α-Al4SiC4 (-1% uniaxial strain parallel to [0001]) was studied in HSE06, where its calculated smallest direct gap equals 2.697 eV, its energy relative to the unstrained cell equals 1.420 meV/atom and its uniaxial stress, positive in tension equals -4.067 GPa. Experiment gives unstrained Al4SiC4 (hexagonal wurtzite-type Al4SiC4, P63mc) a smallest direct gap of 3.2 eV (phase modulated spectroscopic ellipsometry).
Ag2Li2TiS4 (space group I-42m) (-1% uniaxial strain along [001]) was studied in HSE06, where its calculated smallest direct gap equals 3.233 eV and its median energy of the optical transitions equals 5.909 eV.
Cs2Mg2Zn6As3P3 (space group Fmm2) (Fmm2 order with 57% unlike pairs) was studied in HSE06, where its calculated smallest direct gap equals 1.065 eV and its energy relative to the C2 order with 73% unlike pairs equals -4.789 meV/atom.
Within LDA, Al1 Ga7 N8 (space group Cm) (at 6 gigapascals) is found to have a calculated smallest direct gap of 2.482 eV.
Within HSE06+D3(BJ), CH7N7O4 (space group Pc) is found to have a calculated smallest direct gap of 4.169 eV.
In2Al2BP5 (space group Cm) (-2.4% biaxial strain in the (010) plane) was studied in HSE06, where its calculated smallest direct gap equals 1.467 eV, its energy relative to the unstrained cell equals 14.70 meV/atom and its mean in-plane stress, positive in tension equals -4.872 GPa.
Within DD-r2SCANH, C10H10O4Te2 (space group P-1) (at 1 gigapascals) is found to have a calculated smallest direct gap of 4.689 eV.
As2 N2 O1 S1 Th4 (space group C222) was studied in LAK, where its calculated smallest direct gap equals 0.878 eV.
C24H16F4I2N2 (space group P-1) (+2.4% uniaxial strain parallel to [010]) was studied in HSE06+D3(BJ), where its calculated smallest direct gap equals 4.226 eV and its hole mass (harmonic mean over directions) equals 3.012 m_e.
Within AM05, Al1 Cl6 Cs1 Hg1 (space group P312) is found to have a calculated smallest direct gap of 2.801 eV.
Within HSE06, Bi1 In1 Nb2 O8 (space group I-4) is found to have a calculated smallest direct gap of 4.225 eV and a hole mass (harmonic mean over directions) of 1.491 m_e.
Ca2LaNbO6 (space group C2/m) was studied in evGW@r2SCAN, where its calculated smallest direct gap equals 5.596 eV.
Within GW (G0W0 from PBEsol), Na2 O3 Pt1 (space group C2/m) is found to have a calculated smallest direct gap of 3.205 eV.
Within ωB97X, As2 Ba1 O8 Ti1 (space group P-3) (under biaxial strain of +4.5% in the (0001) plane) is found to have a calculated smallest direct gap of 9.485 eV.
Within SCAN+rVV10, Ca1 O8 P2 Si1 (space group C2/c) (-3.6% uniaxial strain parallel to [001]) is found to have a calculated smallest direct gap of 6.633 eV.
Within evGW@r2SCAN, S7 Se1 Sn3 Ti1 (space group R3m) (-2% uniaxial strain parallel to [0001]) is found to have a calculated smallest direct gap of 1.582 eV.
Within LDA, α-yttrium fluorosulfide (space group P4/nmm) is found to have a calculated smallest direct gap of 0.995 eV.
Ge4 Se2 Sn1 Te3 (space group R3m) was studied in HSE06, where its calculated smallest direct gap equals 0.834 eV.
Mg1 O4 Zn3 (space group Pmc2_1) (+4.5% [010]/[001] shear strain) was studied in HSE06, where its calculated smallest direct gap equals 3.014 eV. In the lab, Mg0.25Zn0.75O (alloy, wurtzite, P63mc) shows a band gap of 3.8 eV (film, 300 K, optical absorption).
monoclinic aluminum niobate (space group C2/m) was studied in PBEsol, where its calculated smallest direct gap equals 3.836 eV.
Within r²SCAN, Mg2CdGeS4 (space group Cm) (remark: doubtful: the gap is so narrow that the bands may be crossed or inverted) is found to have a calculated smallest direct gap of 0.968 eV.
Ga3 In1 N4 (space group R3m) was studied in r²SCAN, where its calculated smallest direct gap equals 0.910 eV. As measured, Ga3 In1 N4 (alloy, P63mc) has a band gap of 2.55 eV (film, 105 nm, 295 K, optical transmission).
In2 O6 Sr3 (space group I4/mmm) (under biaxial strain of +0.75% in the (001) plane) was studied in HSE06, where its calculated smallest direct gap equals 2.970 eV.
Within r2SCAN0, Bi1 Cd2 O6 Sc1 (space group R3) is found to have a calculated smallest direct gap of 3.758 eV.